First-principles data

Within r2SCAN, Sc4GeTe3 (Pm-3m) is found to have an incompressibility of 72 GPa. TiSe2 (R-3m) (+1.6% (0001) biaxial strain) was studied in rev-vdW-DF2, where its mean atomic volume equals 22.9 Å^3/atom. Experiment gives unstrained TiSe2 (P-3m1) a volume of 21.80 Å³/atom (diffraction). Within r2SCAN, Ti6Ga2C (Fm-3m) is found to have a net magnetization of 0.32 μ_B/atom. Pb2CdNSb (P4/mmm) was studied in r2SCAN, where its density of states N(E) averaged over approximately E_F ± 0.2 eV equals 0.227 states/eV per atom. Mg2CdGeO4 (Cm) was studied in PBEsol (remark: doubtful: the gap is so narrow that the bands may be inverted), where its conduction-band effective mass equals 0.44 m_e. NiInSn (R3m) was studied in SevenNet-0 (machine-learned potential), where its second-order elastic constant C11 equals 52.46 GPa, its second-order elastic constant C12 equals 54.25 GPa, its second-order elastic constant C13 equals 46.64 GPa, its second-order elastic constant C33 equals 81.51 GPa and its second-order elastic constant C44 equals -15.73 GPa. Within MN12-SX, ordered PbS0.25Se0.5Te0.25 (F222) is found to have an onset energy of strong light absorption (abs. coeff. 10/μm) of 2.054 eV, a power reflection coefficient at 589 nm of 47.03 %, an index of refraction at 589 nm of 5.305, an index of refraction at 193 nm of 0.700 and an absorption index k at 193 nm of 1.633. TiZr5C6 (C2/m) was studied in HSE06 (remark: doubtful: it includes the strain energy of another functional's geometry), where its formation energy equals -0.97 eV atom⁻¹.